First-principles data

WC predicts that hafnium cobalt silicide (HfCoSi) [F-43m] (on the lattice of VCoSi) (remark: doubtful) has a net magnetization of 0.00 μB/atom.
PBEsol predicts that MnFePdNi5 [Immm] (+1.2% biaxial strain in the (010) plane) has a net magnetization of 1.22 μB/atom.
WC gives ordered Ta0.5Nb0.5Co2 [P-3m1] (+2% biaxial strain in the (0001) plane) a net magnetization of 0.41 μB/atom.
PBEsol+U predicts that cubic perovskite KNiF3 [Pm-3m] (+3% biaxial strain in the (001) plane) has a net magnetization of 0.00 μB/atom.
LDA predicts that Ti2NbVSe8 [Pmmm] has a net magnetization of 0.07 μB/atom.
PBEsol predicts that cobalt lanthanum scandium oxide (CoLaScO4) [I4mm] has a net magnetization of 0.14 μB/atom.
PBE predicts that the Co-Ti compound CoTi [Pm-3m] (remark: doubtful) has a net magnetization of 0.44 μB/atom.
vdW-DF-C09 gives NaLaFeTaO6 [F-43m] a net magnetization of 0.45 μB/atom.
LDA predicts that the Co-Pd compound CoPd [Pm-3m] has a net magnetization of 1.06 μB/atom. Measurements on CoPd (Fm-3m) find a saturation moment per atom of 1.16 μB (extrapolated to 0 K and infinite field, magnetic induction).
PBE gives strontium iron nickel oxide (Sr2FeNiO6) [P4/mmm] (+3.38% shear strain between [001] and [100]) (remark: doubtful) a net magnetization of 0.38 μB/atom. In experiments on unstrained SrFe0.5Ni0.5O3 (alloy, Pm-3m), the saturation moment per atom is 0.36 μB (5 K, SQUID magnetometry).
rev-vdW-DF2 predicts that sodium iron oxide (NaFeO2) [R-3m] (spins alternating (10-11) planes) has a net magnetization of 0.00 μB/atom.
PBE+U gives Gd3GeSi [Cmmm] a net magnetization of 4.65 μB/atom.